{"formula": "Ca2IN", "sg": "R-3m", "case": "uniaxial [11-20] strain of -2%", "xc": "DFT-PBEsol", "lattice parameter a [Å]": 3.754, "c [Å]": 21.69, "density [g/cc]": 4.215, "average nearest-neighbour interatomic distance [Å]": 2.644, "shortest Ca–neighbor distance in the first coordination shell [Å]": 2.447, "largest Ca–ligand distance in the first coordination shell [Å]": 2.496, "experimental value": "unstrained Ca2IN (R-3m): a = 3.809, c = 21.795 Å"}
{"formula": "body-centered cubic Ti", "xc": "DFT-PBE", "V/N [A^3/atom]": 17, "experimental value": "volume 17.68 Å³/atom (298 K, diffraction)"}